{"formula": "anticotunnite Na₂S(001)", "case": "8.3 Å film", "xc": "RPBE", "ionization energy [eV]": 3.68}
{"formula": "WMo3Se4S2Te2", "sg": "Pm", "xc": "optB88-vdW", "calculated bandgap energy [eV]": 0.62}
{"formula": "C2 Na2 Pt1", "sg": "P3̄m1", "case": "neutral vacancy on the C sublattice, 30-atom cell", "xc": "PBE0", "calculated largest gap near E_F [eV]": 1.643, "calculated energy gap between occupied and unoccupied states [eV]": 1.643, "net μ_spin per cell [μ_B]": 2, "max. atomic spin moment m_s [μ_B]": 0.577}
{"formula": "Sc2InN3", "case": "(001) film, about 10 Å thick ({110} on the underlying cubic axes)", "xc": "PBE", "CBM depth below vacuum [eV]": 3.03}
{"formula": "ordered NiGe₀.₅Si₀.₅(110)", "sg": "Pmm2", "case": "9.1 Å film", "xc": "PW91", "work function Φ [eV]": 4.69}
{"formula": "Zr3Ta2C5", "sg": "C2/m", "case": "Na substituting for Zr (site 2 of 2), 1 in 9", "xc": "PET-MAD-S 1.6 (machine-learned potential)", "substitution energy [eV]": 4.68}
{"formula": "Mo1 Nb1(100)", "sg": "Cmmm", "case": "9.7 Å film", "xc": "optB88-vdW", "DOS within ~0.2 eV of E_F [states/eV per atom]": 1.309}
{"formula": "sinoite (Si₂N₂O)", "case": "Cl on the O site, 1 in 6", "xc": "PBE", "substitution energy [eV]": 6.45}
{"formula": "ordered Mg₀.₂₅Cd₀.₂₅Zn₀.₅O", "sg": "P3m1", "xc": "AM05", "calculated largest gap near E_F [eV]": 0.295, "calculated energy gap between occupied and unoccupied states [eV]": 0.295}
{"formula": "Pb2BrI3", "sg": "P3m1", "case": "neutral Br-on-Pb antisite (next to 3 Br and 3 I), 24-atom cell, from the pure elements", "xc": "SevenNet-l3i5+D3(BJ) (machine-learned potential)", "E_form [eV]": 2.03}
{"formula": "O1 S2 Sb2", "sg": "C2/m", "case": "nanosheet, 2 layers", "xc": "r2SCAN+D3(BJ)", "CBM depth below vacuum [eV]": 3.59}
{"formula": "Co1 Cu1 Fe2(110)", "sg": "Pmmm", "case": "8.0 Å film", "xc": "RPBE", "magnetic moment [μ_B/atom]": 1.63}
{"formula": "Ni4AgCuSnSb", "sg": "I-4m2", "xc": "PBEsol", "DOS within ~0.4 eV of E_F [states/eV per atom]": 0.539}
{"formula": "FeSi", "sg": "P63/mmc", "case": "(10-10) surface, 7.2 Å film", "xc": "PBEsol", "magnetic moment [μ_B/atom]": 0.43}
{"formula": "zincblende MgSe(110)", "case": "4.2 Å film", "xc": "r2SCAN", "calculated bandgap energy [eV]": 3.71, "observed": "bulk MgSe (zincblende, F-43m): band gap = 4.0 eV"}
{"formula": "bcc Fe(110)", "case": "9.9 Å film", "xc": "PBEsol", "avg. NN distance r_NN [angstrom]": 2.419, "geometric slab thickness excluding atomic radii [angstrom]": 7.894, "min. internuclear distance [angstrom]": 2.418}
{"formula": "O4 V1 W1", "sg": "Cmmm", "xc": "PET-OMat-S (machine-learned potential)", "remark": "doubtful: it relaxed to a cell whose proportions differ from the given one's by over 8%", "Voigt–Reuss–Hill shear modulus [GPa]": 81.86, "Young's modulus (Voigt–Reuss–Hill average) [GPa]": 217.5}
{"formula": "O5 Ta2(010)", "sg": "Pmmn", "case": "13.0 Å film", "xc": "MACE-MPA-0 (machine-learned potential)", "remark": "doubtful", "γ_surf [J m-2]": 0.69}
{"formula": "zinc-blende InAs", "sg": "F-43m", "xc": "r2SCAN+D4", "atomic volume [Å^3/atom]": 28.2, "observed": "volume = 27.79 Å³/atom (diffraction)"}
{"formula": "Al1 B2 Ba1 O7 Sc1", "sg": "R3", "xc": "PBEsol", "remark": "doubtful", "reciprocal of the direction-averaged inverse hole effective mass [m_e]": 5.792}
{"formula": "Bi1 Ni1 Pd1 Sb1(112̄0)", "sg": "P3m1", "case": "8.3 Å film", "xc": "PBE", "avg. NN distance r_NN [angstrom]": 2.599, "geometric slab thickness excluding atomic radii [angstrom]": 6.425, "min. internuclear distance [angstrom]": 2.518}
{"formula": "ordered Sn₀.₂₅Si₁.₂₅Ge₀.₅C", "sg": "P3m1", "case": "neutral Si-on-Ge antisite defect (3-fold site), 48-atom cell", "xc": "r2SCAN", "DOS within ~0.4 eV of E_F [states/eV per atom]": 0.113}
{"formula": "Ni1 Pd1 Si2(010)", "sg": "P2₁/m", "case": "5.1 Å film", "xc": "PBEsol", "avg. NN distance r_NN [angstrom]": 2.267, "geometric slab thickness excluding atomic radii [angstrom]": 3.347, "min. internuclear distance [angstrom]": 2.204}
{"formula": "Cd1 O6 Sn5", "sg": "Pm", "case": "nanosheet, 2 layers", "xc": "PBE+D3(BJ)", "avg. NN distance r_NN [angstrom]": 2.179, "height difference Δz between the highest and lowest atoms [angstrom]": 7.079, "average interlayer spacing [angstrom]": 4.715}